Crystal; Space group; Case; Theory; Result; lab value
orthorhombic Ba3O (001) surface; Cmme; -; r2SCAN; work function 2.4 eV; -
Cd3ZnS4; P-43m; -; r2SCAN; "density 4.64 g/cm³; energy above competing phases 13 meV/atom; cohesive energy 2.89 eV/atom"; -
tetragonal LaAgF4; P4/mmm; -; r2SCAN; volume 16 Å³ per atom; -
LiAlSe2; I-42d; -; HSE06; "calculated least direct gap 3.93 eV; calculated band gap with spin-orbit coupling 3.84 eV"; LiAlSe2 (Pna21): band gap = 3.6 eV (powder, optical band gap)
orthorhombic RuIrO4; Cmmm; -; r2SCAN; formation energy -1.1 eV per atom; -
triclinic Cu8Ga7WO16; P1; -; r2SCAN; volume 12 Å³ per atom; -
YSb3Te6; R-3m; no spin; r2SCAN+rVV10; formation energy -0.5 eV per atom; -
monoclinic Cu2CdSiTe2S2; C2; -; HSE06; formation energy -0.4 eV per atom; -